{"formula": "RuAsSe", "sg": "P21/c", "xc": "r2SCAN meta-GGA", "formation energy [eV per atom]": -0.5}
{"formula": "Cs2RbWF6", "sg": "Fm-3m", "xc": "r2SCAN+D3(BJ)", "atomic volume [Å3/atom]": 20}
{"formula": "MgLaPd2", "sg": "P4/mmm", "xc": "r2SCAN meta-GGA", "formation energy [eV per atom]": -0.7}
{"formula": "moganite (silicon dioxide)", "case": "+1.5% equibiaxial strain in (100)", "xc": "HSE12s", "remark": "doubtful", "atomic volume [Å3/atom]": 14, "lab value": "unstrained SiO2 (C2/c): volume = 12.67 Å³/atom (298 K, diffraction)"}
{"formula": "ReB2-type ruthenium diboride", "case": "-1% axial strain in the [0001] direction", "xc": "r2SCAN meta-GGA", "remark": "without LO-TO splitting", "highest phonon wavenumber at q = 0 (without LO–TO splitting) [cm-1]": 721}
{"formula": "GaB2", "sg": "P6/mmm", "case": "in the AlB2 lattice", "xc": "DFT-LDA", "DOS near EF (about ±0.2 eV) [states/eV per atom]": 0.138}
{"formula": "PbSbO2F", "sg": "P21/m", "xc": "DFT-LDA", "atomic volume [Å3/atom]": 16}
{"formula": "Cd4S3Te", "sg": "Amm2", "xc": "r2SCAN+D3(BJ)+SOC", "theoretical band-gap energy [eV]": 0.6}
{"formula": "AgCuAl2Se4", "sg": "I-42m", "xc": "r2SCAN meta-GGA", "atomic volume [Å3/atom]": 23}
{"formula": "AgAl7", "sg": "Pmmm", "xc": "r2SCAN meta-GGA", "room-temperature resistivity [μΩ-cm]": 5}
{"formula": "Pt8SnGe", "sg": "C2/m", "xc": "r2SCAN meta-GGA", "D_calc [g/cm3]": 17.10, "mean NN distance [Å]": 2.615, "unit-cell parameter a [Å]": 7.854, "unit cell dimension b [Å]": 7.633, "cell length c [Å]": 5.998, "conventional unit cell angle β [degrees]": 108.9}
{"formula": "NiZnSi", "sg": "Imma", "xc": "SOGGA", "DOS near EF (about ±0.2 eV) [states/eV per atom]": 0.478}
{"formula": "TiZrC", "sg": "P3m1", "xc": "r2SCAN meta-GGA", "remark": "without LO-TO splitting", "highest phonon wavenumber at q = 0 (without LO–TO splitting) [cm-1]": 575}
{"formula": "In5AlP6", "sg": "Pmm2", "xc": "PET-OMAD-S (machine-learned potential)", "θD from the mean sound velocity [K]": 307.0}
{"formula": "In4SbP3", "sg": "Cm", "xc": "r2SCAN+D4", "formation energy [eV per atom]": -0.3}
{"formula": "Pb3MgS2Se2", "sg": "R-3m", "case": "in the Pb3CdS2Se2 lattice", "xc": "HSE06 hybrid DFT", "theoretical smallest direct gap [eV]": 1.095}